First-principles data

With PBEsol, we obtain for Ni₂BaAs₂O₈ (R-3, No. 148) a magnetization M of 0.00 μB per atom. Calculations on MnTiSr₂O₆ (Fm-3m, No. 225) (strained +5.4% in shear between [001] and [110]) with LDA yield a magnetization M of 0.30 μB per atom. Calculations on Ni₃Sr₄F₁₄ (P-62m, No. 189) with r²SCAN yield a magnetization M of 0.10 μB per atom. Calculations on Sr3CoO4F (I4/mcm) with r²SCAN yield a magnetization M of 0.00 μB per atom. With PBE+U, we obtain for Ca4VNbO8 (Cmmm) a magnetization M of 0.00 μB per atom. Calculations on fluorite-type terbium dioxide with PBE yield a magnetization M of 2.33 μB per atom. Calculations on Pd₂Mn (Pnma, No. 62) (uniaxial strain ∥ [001]: +1%) with PBE yield a magnetization M of 0.00 μB per atom. As measured, unstrained FeMnB2 (alloy, Pnma) has a saturation moment per atom of 0.6816 μB (magnetometry). Calculations on FeMnB₂ (P2₁/m, No. 11) (-0.5% biaxial strain parallel to (001)) with PBEsol yield a magnetization M of 0.78 μB per atom. With PBE+U, we obtain for NaNiTaO4 (P4322) a magnetization M of 0.29 μB per atom. Calculations on HfCoLa₂O₆ (P4/mmm, No. 123) with vdW-DF (remark: doubtful) yield a magnetization M of 0.09 μB per atom. In the lab, MnFe2O4 (Fd-3m) shows a saturation moment per atom of 0.714 μB (spinel). With optB86b-vdW+U, we obtain for spinel MnFe2O4 (Fd-3m) a magnetization M of 0.71 μB per atom. Calculations on TiNbPb₂O₆ (P4/mmm, No. 123) (+3% [110] uniaxial strain, lateral dimensions fixed) with r²SCAN yield a magnetization M of 0.07 μB per atom. Calculations on Fe₂BaP₂I₂ (Immm, No. 71) (uniaxial strain ∥ [100]: -0.5%) with PBEsol yield a magnetization M of 0.34 μB per atom. Calculations on cobalt aluminum oxide (Fd-3m, No. 227) (+3.6% biaxial strain parallel to (001)) with r²SCAN yield a magnetization M of 0.00 μB per atom. Calculations on NaErS2 (R-3m) with r²SCAN yield a magnetization M of 0.75 μB per atom. Calculations on Mn2SSe (P4mm) (+1% biaxial strain in the (001) plane) with rVV10 yield a magnetization M of 0.00 μB per atom.